DFT results

CdMnTi2O6 in R3 / PBE / volume per atom 12 A^3/atom
CSn5 in Imm2, at 2 GPa / PBEsol / volume per atom 26 A^3/atom
Li2Ni3Ga in R-3m / PBEsol / volume per atom 13 A^3/atom
AgY2Ge2 in P4/mbm / PBE / volume per atom 22 A^3/atom
CoNiCu in I4mm, ε_[110] = -0.5%, uniaxial / PBEsol / volume per atom 11 A^3/atom
NbMo in Cmmm, under biaxial strain of +3% in the (100) plane / PET-OMat-S (machine-learned potential) / volume per atom 18 A^3/atom
VCuCl2F in C2/m / PET-OMat-S (machine-learned potential) / volume per atom 19 A^3/atom
rock-salt CaS, at 3 gigapascals / PET-MAD-S 1.6 (machine-learned potential) / volume per atom 22 A^3/atom [experimental value: CaS (Fm-3m) at ambient pressure: volume 23.03 Å³/atom (diffraction)]
CsPbI2Br in P4/mmm / PET-MAD-S 1.6 (machine-learned potential) / volume per atom 48 A^3/atom [experimental value: CsPbI2Br (P21/m): volume 48.16 Å³/atom (295 K, diffraction)]
ZrO2 in Pca21, ε_[001] = +0.8%, uniaxial / PBE / volume per atom 12 A^3/atom [experimental value: unstrained ZrO2 (Pca21): volume 11.28 Å³/atom (diffraction)]
B2 RhAl in Pm-3m, at 5 gigapascals / PBE / volume per atom 13 A^3/atom
PbMgSSe in P4/mmm / r2SCAN / volume per atom 24 A^3/atom
RbY2CuS4 in Cmcm / r2SCAN+rVV10 / volume per atom 23 A^3/atom
Ga6P5As in P3m1, under biaxial strain of +1% in the (0001) plane / PET-OMAD-S (machine-learned potential) / volume per atom 21 A^3/atom
In3NAs2 in Imm2, under biaxial strain of +3% in the (001) plane / PET-OMAD-S+D3(BJ) (machine-learned potential) / volume per atom 23 A^3/atom
NiAs-type PtBi in P63/mmc / MACE-MPA-0 (machine-learned potential) / volume per atom 24 A^3/atom [experimental value: volume 22.13 Å³/atom (diffraction)]